Simulation summary

Formula; Symmetry; System; Method; Remark; Result; measured
Pd2AgRu intermetallic; Fm-3m, cubic; -; DFT-PBEsol; -; volume per atom 15.1 Å³/atom; -
zinc tin sulfide Zn2SnS3; P-3m1, trigonal; -; DFT-PBEsol; -; "density ρ 5.260 g/cm^3; average nearest-neighbour interatomic distance 2.583 angstrom; length of lattice vector a 3.698 angstrom; unit-cell parameter c 9.212 angstrom; average distance from the Zn site to its 6 nearest neighbors 2.543 angstrom"; -
Ni2BiPO6; Cmcm; -; PBE+U; -; enthalpy of formation -1.93 eV atom⁻¹; -
Fe3CoPd3 intermetallic; Cm, monoclinic; using the Fe3CoNi3 cell parameters; DFT (LDA); -; magnetic moment 1.20 μB/atom; -
ordered W0.75Mo0.25S2; P-6m2, hexagonal; -; DFT-PBEsol; -; computed E_gap 0.77 eV; W0.75Mo0.25S2 (alloy, P63/mmc): band gap = 2.27 eV (1 layer, 300 K, scanning tunnelling spectroscopy)
ordered W0.5Mo0.5; Ama2, orthorhombic; -; PET-OMAD-S (machine-learned potential); -; volume per atom 15.7 Å³/atom; -
bismuth iron aluminum oxide Bi2FeAlO6; R-3, rhombohedral; (0001) biaxial strain, ε = +2%; DFT-PBE; -; volume per atom 12.3 Å³/atom; -
tetragonal monostrontium ruthenate; I4/mcm, tetragonal; +3% [110] uniaxial strain; DFT (LDA); -; magnetic moment 0.26 μB/atom; unstrained SrRuO3 (orthorhombic distorted perovskite (GdFeO3 type), Pnma): saturation moment per atom = 0.28 μB (high-field magnetization)
ordered NiGe0.5Si0.5; P21, monoclinic; (001) biaxial strain, ε = -1.6%; DFT-PBE; -; computed E_gap 0.00 eV; -
lead zinc sulfide PbZn5S6; P3m1, trigonal; -; PBE+D3; -; directionally averaged hole effective mass (harmonic mean) 0.563 m₀; -
ferrous bromide; -; 2D slab, ε_biax = +1% in plane; DFT (LDA); -; magnetic moment 1.33 μB/atom; -
Cs2AgInI6; Fm-3m; -; DFT-r2SCAN; -; "density ρ 4.918 g/cm^3; average nearest-neighbour interatomic distance 3.206 angstrom; length of lattice vector a 11.91 angstrom; average distance from the I site to its 2 nearest neighbors 2.977 angstrom"; -
hafnium nickel antimonide Hf6NiSb2; P-62m, hexagonal; (0001) biaxial strain, ε = +0.5%; rSCAN; -; computed E_gap 0.00 eV; -
HfCo6Ge4Si2; P-6m2, hexagonal; (11-20) biaxial strain, ε = -2%; DFT-r2SCAN; -; "average DOS within approximately ±0.4 eV of the Fermi level 0.529 states/eV per atom; strain-induced change in total energy 15.36 meV per atom; mean in-plane stress σ∥ (positive = tensile) -10.13 GPa"; -
ordered Zr0.5Ti0.5Ge0.5Si1.5; C2, monoclinic; -; PW91; doubtful: it includes the strain energy of another functional's geometry; enthalpy of formation -0.47 eV atom⁻¹; -
HfZrGe2O8; P422; -; PET-OMat-S (machine-learned potential); -; volume per atom 10.5 Å³/atom; -